We ran GGA-PBE on the (001) surface of LuN (Fm-3m) (7.1 Å film) and found that its mean distance to the nearest neighbour is 2.305 Å, its distance between the film's outermost nuclei is 4.622 Å and its shortest distance between two atoms is 2.300 Å.
When a 2D sheet of 2H-WSSe (number of layers: 1) is calculated with DFT-LDA, the hole mass (harmonic mean over directions) is 0.469 m_e.
When hexagonal Fe₆TiGe₆ (P6/mmm, hexagonal) is calculated with DFT-LDA, the density of states within about 0.4 eV of the Fermi level is 1.068 states/eV per atom, the spin polarisation near the Fermi level is -35.21 % and the largest spin moment on one atom is 1.339 μB. When Fe6TiGe6 (P6/mmm) is measured, the ordered moment is 1.68 μB (for Fe, 2 K, powder neutron diffraction).
When the (001) face of monoclinic TiGeSi (C2/c, monoclinic) (thickness t = 4.3 Å) is calculated with r2SCAN+rVV10 (remark: doubtful: it includes the strain energy of another functional's geometry), the surface energy is 1.84 J/m2.
We ran GGA-PBE on Nb substituting for Ta in Ti2TaAlC2 (P63mc) (25% Nb) and found that its density of states within about 0.4 eV of the Fermi level is 0.325 states/eV per atom.
We ran PBE+D3 on a neutral Cu interstitial defect (Cuᵢ) in trigonal AlGa₂PAs₂ (P3m1, trigonal) (24 atoms per supercell, pure elements as reference) (remark: doubtful: it includes the strain energy of another functional's geometry) and found that its formation energy is 2.03 eV.
When Cl substituting for N (site 5 of 5) in TaNb4N5 (Amm2) (10% Cl) is calculated with vdW-DF-cx, the density of states within about 0.4 eV of the Fermi level is 0.228 states/eV per atom.
We ran GGA-PBEsol on the (100) face of tetragonal InSc₂YN₄ (I4̄m2, tetragonal) (thickness t = 9.2 Å) and found that its surface energy is 1.04 J/m2.
When the (0001) face of hcp cadmium metal (P6₃/mmc, hexagonal) (thickness t = 15.9 Å) is calculated with GGA-PBEsol (remark: doubtful), the density of states within about 0.2 eV of the Fermi level is 0.210 states/eV per atom.
When the (110) face of tetragonal NiCoFe₂ (P4/mmm, tetragonal) (thickness t = 4.1 Å) is calculated with WC (remark: doubtful: it includes the strain energy of another functional's geometry), the surface energy is 2.47 J/m2.
When the (110) face of α-BiLi (thickness t = 18.8 Å) is calculated with AM05, the density of states within about 0.2 eV of the Fermi level is 0.443 states/eV per atom.
When a 2D sheet of rhombohedral Bi₂MnSe₂Te₂ (R3̄m, rhombohedral) (2 ML) is calculated with LDA (VWN), the net magnetic moment is 0.71 μB/atom.